Calculated properties

Formula, Symmetry, System, experiment, Functional, Remark, Result
GaAl4N5, I4/m, +0.5% uniaxial strain along [001], -, GW (G₀W₀@r2SCAN), -, calculated min. direct gap 5.607 eV
CuHg2InSe4, I-4, +0.5% biaxial strain in the (001) plane, -, DFT-HSE06, -, "calculated min. direct gap 0.272 eV; strain energy 0.267 meV/atom; average in-plane normal stress (+ tensile, − compressive) 0.324 GPa"
monoclinic MoSnS2Te2, "C2, no. 5", -, -, GLLB-SC, -, calculated min. direct gap 1.350 eV
rhombohedral Pb2CdSnSe4, "R3m, no. 160", -, -, optB88-vdW, -, calculated min. direct gap 0.449 eV
trigonal ScGaAlN3, "P3m1, no. 156", -, -, OFR2, -, calculated min. direct gap 2.165 eV
rhombohedral La6WO12, "R-3, no. 148", -, -, DFT-HSE06, -, calculated min. direct gap 4.753 eV
trigonal HfSnS4, "P3m1, no. 156", +1.5% (0001) biaxial strain, -, evGW0@r2SCAN, -, calculated min. direct gap 2.965 eV
rhombohedral CoIr3Sb4Te4, "R3, no. 146", -2.4% (0001) biaxial strain, -, DFT-r2SCAN, -, calculated min. direct gap 0.948 eV
InGaN2, R-3m, -, "In0.5Ga0.5N (alloy, wurtzite, P63mc): band gap = 1.75 eV (film, 295 K, optical absorption)", PBEsol+D3(BJ), -, calculated min. direct gap 0.619 eV
CsBaSrO6I, R3, -, -, WC, -, calculated min. direct gap 2.458 eV
rhombohedral gallium monosulfide, "R3m, no. 160", -, GaS (P63/mmc): smallest direct gap = 3.05 eV, r2SCAN+D4, -, calculated min. direct gap 2.275 eV
monoclinic Sr2CdO2Br2, "C2/m, no. 12", -, -, DFT-HSE06, -, calculated min. direct gap 4.696 eV; directional harmonic mean hole mass ⟨1/mh*⟩⁻¹ 1.917 m_0
trigonal Al2B2P3As, "P3m1, no. 156", "[0001], [11-20] shear strain component = +4.5%", -, DFT-r2SCAN, -, calculated min. direct gap 0.563 eV
α-quartz silicon(IV) oxide, -, "uniaxial ε_[0001] = +1.5%, ε⊥ = 0", "unstrained SiO2 (P42/mnm): optical gap = 8.75 eV (single crystal, 290 K, optical absorption threshold)", DFT-HSE06, -, calculated min. direct gap 8.057 eV
monoclinic PSI, "C2/m, no. 12", -, -, DSH, -, calculated min. direct gap 1.974 eV
Ga2Al3P3As2, R3m, -0.5% biaxial strain in the (0001) plane, -, DFT-HSE06, -, calculated min. direct gap 2.315 eV
orthorhombic Sr2C3, "Pnnm, no. 58", -, -, DFT-HSE06, -, calculated min. direct gap 2.358 eV
tetragonal PbGeP2, "I-42d, no. 122", -, -, rev-vdW-DF2, doubtful: the gap is so narrow that the bands may be crossed or inverted, calculated min. direct gap 0.197 eV
InAlN2, R3m, -1.5% biaxial strain in the (10-10) plane, "Al0.5In0.5N (alloy, wurtzite, P63mc): optical gap = 2.56 eV (film, sputtered on sapphire, degenerate n-type 10^20-10^21 cm-3, Burstein-Moss shifted)", evGW0@r2SCAN, -, calculated min. direct gap 2.125 eV
tetragonal Li2Na2STe, "P4mm, no. 99", -, -, DD-RSH-CAM, -, calculated min. direct gap 2.787 eV
monoclinic In2Al3As4Sb, "Cm, no. 8", same cell size and shape as In2Al3P4Sb, -, evGW0@r2SCAN, -, calculated min. direct gap 2.182 eV
InS, Pnnm, -, "smallest direct gap = 2.45 eV (single crystal, 290 K, electroreflectance)", LDA (VWN), -, calculated min. direct gap 1.590 eV
orthorhombic In3ScAl2Sb6, "Pmm2, no. 25", -, -, DFT-r2SCAN, -, calculated min. direct gap 0.902 eV
cubic magnesium monoxide, "Fm-3m, no. 225", -, "band gap = 7.5 eV (rocksalt, approximate value)", GW (G₀W₀@r2SCAN), -, calculated min. direct gap 7.636 eV